First-principles data

We ran HSE06 hybrid DFT on the (100) surface of MgSc2Au2 (space group P4/mbm) (7.6 Å film) (remark: doubtful: it includes the strain energy of another functional's geometry) and found that its specific surface energy is 1.51 J m⁻².
When Ni3AgAl4(11-20) surface (space group R3m) (thickness t = 4.1 Å) is calculated with DFT (PBEsol) (remark: doubtful: the cells may differ in a second way, such as a distortion that only some of them made, so their differences needn't come from the stated change), the density of states N(E) averaged over approximately E_F ± 0.2 eV is 0.892 states/eV per atom, the DOS spin polarization near E_F is -40.40 % and the largest on-site spin moment is 0.787 μ_B.
When V substituting for Sb (3-fold site) in stibnite Sb2S3 (space group Pnma) (1 in 16) is calculated with HSE06 hybrid DFT, the calculated largest energy gap near the Fermi level is 1.538 eV, the calculated E_gap (HOMO-LUMO) is 1.538 eV, the M_tot per cell is 2 μ_B and the largest on-site spin moment is 1.940 μ_B. As measured, undoped Sb2S3 (orthorhombic stibnite, Pnma) has a band gap of 1.7 eV (single crystal, optical absorption).
We ran r2SCAN meta-GGA on Ta substituting for Nb in Heusler NbNi2Ga (space group Fm-3m) (1 in 8) and found that its unit-cell parameter a is 5.931 Å, its ⟨d⟩ from the doped site to its 8 NNs is 2.553 Å and its relative change in mean atomic volume is -0.028 %.
We ran optB88-vdW on Ti6GaSn2 (space group P31m) and found that its density of states N(E) averaged over approximately E_F ± 0.4 eV is 1.041 states/eV per atom.
We ran r2SCAN meta-GGA on V2Ti2O7(010) surface (space group P-1) (thickness t = 10.0 Å) and found that its specific surface energy is 1.01 J m⁻².
We ran DFT-LDA on a substitutional bromine impurity at the tellurium site (Br_Te) (3-fold site) in Sb4Te3 (space group R-3m) (1 of 12 replaced) (remark: doubtful: it includes the strain energy of another functional's geometry) and found that its substitutional energy is -0.71 eV.
When a substitutional titanium impurity at the niobium site (Ti_Nb) in NbPd3Zn2 (space group P4/mmm) (1 of 4 replaced) is calculated with HISS, the density of states N(E) averaged over approximately E_F ± 0.4 eV is 0.310 states/eV per atom.
We ran DFT-LDA on an ultrathin sheet of MnSeTe (space group P3m1) (1L) and found that its energy of cleavage is 0.30 J m⁻².
When Al7BSb8 (space group Imm2) is calculated with DFT-LDA, the hole effective mass (harmonic mean over directions) is 0.273 m₀.
We ran vdW-DF3-opt2 on Hf4AuZnC2(11-20) surface (space group P-6m2) (thickness t = 8.1 Å) (remark: doubtful: it includes the strain energy of another functional's geometry) and found that its specific surface energy is 2.17 J m⁻².
When a neutral silver-site vacancy (V_Ag) in RuAgCuO4 (space group Imma) (28-atom supercell) is calculated with SCAN+rVV10, the density of states N(E) averaged over approximately E_F ± 0.4 eV is 0.353 states/eV per atom, the DOS spin polarization near E_F is 11.27 %, the M_tot per cell is 7.836 μ_B and the largest on-site spin moment is 1.779 μ_B.
When La3Rh2In2Ga (space group Amm2) is calculated with DFT-LDA (remark: doubtful: it includes the strain energy of another functional's geometry), the E_f is -0.64 eV/atom.
When ordered Sr3Al0.5In0.5O (space group Fm-3m) is calculated with r2SCAN meta-GGA, the average volume per atom is 28.0 Å³/atom.
When Mn3CoSi (space group P213) is calculated with DFT (PBEsol), the average volume per atom is 10.6 Å³/atom.
When CsSrF3 (space group P4/mbm) is calculated with r2SCAN meta-GGA, the unit-cell parameter a is 6.691 Å and the c-axis length is 4.792 Å.
We ran r2SCAN meta-GGA on the (11-20) surface of Ba2NiP (space group R3m) (6.1 Å film) and found that its density of states N(E) averaged over approximately E_F ± 0.2 eV is 0.617 states/eV per atom.
We ran mBEEF on a substitutional silicon impurity at the arsenic site (Si_As) in U2AsN2 (space group P-3m1) (16.7% Si doping) and found that its density of states N(E) averaged over approximately E_F ± 0.4 eV is 1.403 states/eV per atom, its DOS spin polarization near E_F is 91.85 %, its M_tot per cell is 17 μ_B and its largest on-site spin moment is 1.557 μ_B.
We ran vdW-DF3-opt2 on Hf2Mo3Si4(010) surface (space group P21/c) (thickness t = 10.0 Å) and found that its density of states N(E) averaged over approximately E_F ± 0.2 eV is 0.566 states/eV per atom.
When a substitutional aluminum impurity at the boron site (Al_B) (6-fold site) in Nb7Ru6B8 (space group P6/m) (1 of 16 replaced) is calculated with DFT (PBEsol), the density of states N(E) averaged over approximately E_F ± 0.4 eV is 0.424 states/eV per atom.
When neutral molybdenum on the tungsten site (Mo_W) (next to 6 Te) in ordered W0.75Mo0.25S1.5Te0.5 (space group P-6m2) (36-atom supercell) is calculated with HLE16, the calculated E_gap (HOMO-LUMO) is 0.018 eV.
When Sc3AuGa2(110) surface (space group P4/mmm) (thickness t = 7.2 Å) is calculated with SOGGA (remark: doubtful), the density of states N(E) averaged over approximately E_F ± 0.2 eV is 0.905 states/eV per atom.
When Pb substituting for Nb in LiNbO2 (space group P63/mmc) (1 in 8) is calculated with r2SCAN+rVV10, the substitutional energy is 7.90 eV.
We ran WC on SrHOBr (space group P63mc) and found that its Debye temperature from elastic constants is 231.7 K.
We ran HISS+SOC on D022 WNi3(100) surface (thickness t = 8.9 Å) (remark: doubtful: it includes the strain energy of another functional's geometry) and found that its specific surface energy is 3.02 J m⁻².
We ran r2SCAN meta-GGA on NbNiAl2 (space group I-4m2) and found that its unit-cell parameter a is 3.784 Å, its c-axis length is 8.116 Å, its ρ_calc is 5.873 g cm⁻³, its mean nearest-neighbour distance is 2.676 Å and its smallest interatomic separation is 2.676 Å.
When PtCu2Ni4 (space group P-1) is calculated with HSE06 hybrid DFT, the density of states N(E) averaged over approximately E_F ± 0.4 eV is 0.256 states/eV per atom, the DOS spin polarization near E_F is -13.17 % and the largest on-site spin moment is 0.935 μ_B.
When a neutral molybdenum-site vacancy (v_Mo) (next to 2 S and 4 Se) in Mo3VS6Se2 (space group Cm) (supercell size: 24 atoms, reference: pure elements) is calculated with SevenNet-l3i5 (machine-learned potential) (remark: doubtful: it includes the strain energy of another functional's geometry), the energy of formation is 4.16 eV.
When Y9Al3N2 (space group P-3m1) is calculated with DFT-LDA, the density of states N(E) averaged over approximately E_F ± 0.4 eV is 0.670 states/eV per atom.
We ran DFT-LDA on MnFeAu4Zn2 (space group P4/mmm) and found that its magnetic moment per atom is 0.84 μB/atom.
When NiCuZnAl (space group P4mm) is calculated with r2SCAN meta-GGA, the average volume per atom is 12.1 Å³/atom.
When a substitutional lead impurity at the tin site (Pb_Sn) (site 3 of 5) in CdSn5O6 (space group P1) (1 of 15 replaced) is calculated with HISS, the calculated largest energy gap near the Fermi level is 1.215 eV and the calculated E_gap (HOMO-LUMO) is 1.215 eV.